First-principles data

According to SOGGA, Mg2Cd2S3Se (R3m) has a mean atomic volume of 24 Å3/atom.
At the r2SCAN meta-GGA level, CaCu4P2 (R-3m) shows a mean atomic volume of 15 Å3/atom.
According to r2SCAN meta-GGA, Zn2CdTe3 (Cmc21) has a mean atomic volume of 31 Å3/atom.
At the MACE-MPA-0 (machine-learned potential) level, CaIr2Ge2 (I4/mmm) shows a mean atomic volume of 18 Å3/atom.
At the BEEF-vdW level, LaCu2Zn2 (I4/mmm) (biaxial ε_∥ = +1%, (110) plane) shows a mean atomic volume of 19 Å3/atom.
According to DFT-LDA, fluorite CdF2 (Fm-3m) has a mean atomic volume of 12 Å3/atom. As measured, it has a volume of 13.03 Å³/atom (diffraction).
According to HSE12s, CuZn2Ge (Pmm2) has a mean atomic volume of 15 Å3/atom.
At the optPBE-vdW level, KCdSbCl6 (P312) shows a mean atomic volume of 31 Å3/atom.
According to DFT-LDA, AlB2-type TaB2 (P6/mmm) has a mean atomic volume of 9 Å3/atom. In experiments on it, the volume is 8.81 Å³/atom (diffraction).
At the r²SCAN+rVV10 level, Ta7Mo (Cmmm) shows a mean atomic volume of 18 Å3/atom.
According to r²SCAN+SOC, TaAgPtPd (I-4m2) has a mean atomic volume of 16 Å3/atom.
According to PET-OMAD-S (machine-learned potential), InAlGa2As4 (Amm2) has a mean atomic volume of 24 Å3/atom.